{"formula": "AgZn2InO4 (silver zinc indium oxide)", "sg": "#121", "case": "-3% uniaxial strain along [110], other dimensions held", "xc": "HSE06", "calculated E_gap [eV]": 1.19}
{"formula": "SrTe (strontium telluride)", "sg": "#194", "case": "+2.4% uniaxial strain along [11-20], other dimensions held", "xc": "LDA", "calculated E_gap [eV]": 1.74, "measured": "unstrained SrTe (Fm-3m): smallest direct gap = 3.6 eV (optical spectroscopy)"}
{"formula": "2H-SnS2", "sg": "P-3m1", "case": "+3% shear strain between [11-20] and [1-100]", "xc": "HSE06+D3(BJ)", "calculated E_gap [eV]": 2.18, "measured": "unstrained SnS2 (hexagonal, P-3m1): band gap = 2.22 eV (300 K)"}
{"formula": "NbFeAs", "sg": "F-43m", "xc": "LDA", "calculated E_gap [eV]": 0.55}
{"formula": "Rb2NaAlH6 (rubidium sodium aluminum hydride)", "sg": "#225", "xc": "HSE06", "calculated E_gap [eV]": 3.31}
{"formula": "Ba3O2S", "sg": "#164", "xc": "GGA-PBEsol", "calculated E_gap [eV]": 1.82}
{"formula": "ordered Cs0.5Rb0.5ZnSb", "sg": "#164", "case": "on the lattice of CsRbZn2As2", "xc": "r²SCAN", "calculated E_gap [eV]": 0.24}
{"formula": "Ag2Ga2S3Te", "sg": "C2", "case": "-0.75% biaxial strain in the (010) plane", "xc": "HSE06", "calculated E_gap [eV]": 1.91}
{"formula": "MgHg2Zn3S6 (magnesium mercury zinc sulfide)", "sg": "#156", "case": "at 1 GPa", "xc": "LMBJ", "calculated E_gap [eV]": 2.10}
{"formula": "HgAlTeBr", "sg": "#156", "xc": "DD-r²SCANH", "calculated E_gap [eV]": 3.31}
{"formula": "Pt3In intermetallic", "sg": "#65", "xc": "HSE06", "calculated E_gap [eV]": 0.00, "measured": "Pt3In (Cu3Au type, Pm-3m): band gap = 0 eV (a metal, no gap)"}
{"formula": "YAlO3 (yttrium aluminum oxide)", "sg": "#74", "xc": "DD-r²SCANH+SOC", "calculated E_gap [eV]": 7.21}
{"formula": "Cd3Ga3Sb3SeS2", "sg": "Cm", "xc": "HSE06", "calculated E_gap [eV]": 0.87}
{"formula": "B4P3Sb", "sg": "#156", "case": "+1% uniaxial strain along [1-100], other dimensions held", "xc": "r²SCAN+rVV10", "remark": "doubtful: the gap is so narrow that the bands may be crossed or inverted", "calculated E_gap [eV]": 0.06}
{"formula": "PtPdPb", "sg": "C2/m", "xc": "HSE06", "calculated E_gap [eV]": 0.00}
{"formula": "In2PN", "sg": "#156", "xc": "r²SCAN", "calculated E_gap [eV]": 0.00}
{"formula": "rhombohedral perovskite KNbO3", "xc": "HSE06", "calculated E_gap [eV]": 3.69}
{"formula": "LaLuZrGa2 intermetallic", "sg": "#119", "xc": "r²SCAN+SOC", "calculated E_gap [eV]": 0.00}
{"formula": "Ti5HfCN5", "sg": "#156", "xc": "HSE06", "calculated E_gap [eV]": 0.00}
{"formula": "cubic spinel CdIn2O4", "case": "-2% biaxial strain in the (110) plane", "xc": "HSE06", "calculated E_gap [eV]": 2.57}
{"formula": "Mg3Hf3NiPd5 intermetallic", "sg": "#35", "case": "at 16 GPa", "xc": "HSE12s", "calculated E_gap [eV]": 0.00}
{"formula": "Ca2MgTe3 (calcium magnesium telluride)", "sg": "#9", "xc": "HSEsol", "calculated E_gap [eV]": 3.48}
{"formula": "CrPdNi4 intermetallic", "sg": "#216", "case": "on the lattice of WPdNi4", "xc": "r²SCAN", "calculated E_gap [eV]": 0.00}
{"formula": "K3InI4 (potassium indium iodide)", "sg": "#139", "case": "+3% uniaxial strain along [100], other dimensions held", "xc": "GGA-PBEsol", "calculated E_gap [eV]": 2.12}
{"formula": "AuAl intermetallic", "sg": "#221", "case": "on the lattice of PdAl", "xc": "HSE06", "calculated E_gap [eV]": 0.00, "measured": "unstrained AuAl (monoclinic B31, P21/m): band gap = 0 eV (metallic, no gap)"}
{"formula": "LuNbS4", "sg": "C2/c", "xc": "LDA", "remark": "doubtful: the gap is so narrow that the bands may be crossed or inverted", "calculated E_gap [eV]": 0.11}
{"formula": "Xe", "sg": "#194", "case": "at 3 GPa", "xc": "sX-LDA", "calculated E_gap [eV]": 7.18, "measured": "Xe (solid, Fm-3m) at ambient pressure: band gap = 9.33 eV"}
{"formula": "Y3PdZn2 intermetallic", "sg": "#123", "xc": "PBEsol+DMFT", "calculated E_gap [eV]": 0.00}
{"formula": "TiSe3 (titanium selenide)", "sg": "#11", "xc": "HSE06+D3(BJ)", "calculated E_gap [eV]": 0.54}
{"formula": "YRhBC", "sg": "#129", "xc": "GGA-PBEsol", "calculated E_gap [eV]": 0.00}
{"formula": "Na2HPS4", "sg": "P1", "xc": "sX-LDA", "calculated E_gap [eV]": 3.04}
{"formula": "ordered Hg0.8Mg0.2S0.8Te0.2", "sg": "#44", "xc": "BEEF-vdW", "calculated E_gap [eV]": 0.00}